We ran PBEsol+D3(BJ) on Cu2GeS2Te (space group Imm2) and found that its ΔHf is -0.2 eV atom⁻¹.
We ran LDA on GaTl3Sr2P4 (space group Cm, No. 8) (remark: doubtful: it includes the strain energy of another functional's geometry) and found that its ΔHf is -0.5 eV atom⁻¹.
When NiAsS (space group Pmn21, No. 31) is calculated with r²SCAN, the atomic volume is 16 A^3/atom. In experiments on NiAsS (P213), the volume is 15.34 Å³/atom (diffraction).
We ran DD-RSH-CAM on Cd2PbSe3 (space group Imm2, No. 44) (at the lattice parameters of PbCd2S3) and found that its theoretical smallest direct gap is 2.289 eV.
When HfNa2F6 (space group P-62m, No. 189) is calculated with PBEsol (remark: without LO-TO splitting), the highest-frequency Γ mode without LO–TO splitting is 503 cm^-1.
We ran PBEsol on K3RbI4Br2Cl2 (space group P1, No. 1) and found that its crystallographic density Dx is 3.322 g/cm^3, its mean nearest-neighbour distance is 3.003 Å, its lattice constant a is 6.453 Å, its lattice parameter b is 6.458 Å, its length of lattice vector c is 11.53 Å and its average distance between Rb and its 5 nearest neighbours is 3.302 Å.
When ZrHfGe2Sb2 (space group P4mm) (on the lattice of ZrNbGe2Sb2) is calculated with HSE06, the theoretical VBM–CBM gap is 0.0 eV.
We ran vdW-DF3-opt1 on BiSbSeTe2 (space group P2/m, No. 10) and found that its theoretical VBM–CBM gap is 0.0 eV.